DFT results

Ta2NbCo9 (R-3m), (0001) surface, 18.5 Å film / HSEsol / calculated energy gap 0.00 eV
RuIr5 (P4/mmm), (1 1 0)-oriented surface, 5.7 Å thick film / r²SCAN / calculated energy gap 0.00 eV
Ru2CoAl3 (P4/mmm), (1 0 1)-oriented surface, 8.4 Å thick film / HSE06 / calculated energy gap 0.00 eV
NbPt3Al2 (P4/mmm) / HSEsol+SOC / calculated energy gap 0.00 eV
InGaAl2O6 (C2/c) / HSE06 / calculated energy gap 3.56 eV
lanthanum monogermanide (LaGe) (Cmcm) / HISS / calculated energy gap 0.00 eV [observed: LaGe (Pnma): band gap 0 eV (metallic, no gap)]
V5Al3 (I4/mmm), (1 0 0)-oriented surface, 7.3 Å thick film / HSE06 / calculated energy gap 0.00 eV
SiSbTe3 (R-3) / HSE06+D3(BJ) / calculated energy gap 0.78 eV [observed: band gap 0.6 eV (powder, optical absorption edge)]
Mg3ZnCd2S4Se2 (P1) / HSE06 / calculated energy gap 3.17 eV
Co2Ag2Cu (C2/m), (0 0 1)-oriented surface, 16.6 Å thick film / PBEsol+DMFT / calculated energy gap 0.00 eV
K2Na2HgAs2 (R-3m), (11-20)-oriented surface, 8.0 Å thick film / HISS / calculated energy gap 1.08 eV
Co3Si (Pmmn), (1 0 0)-oriented surface, 7.9 Å thick film / HSE06 / calculated energy gap 0.00 eV [observed: bulk Co3Si (phase not stated): band gap 0 eV (metallic, no gap)]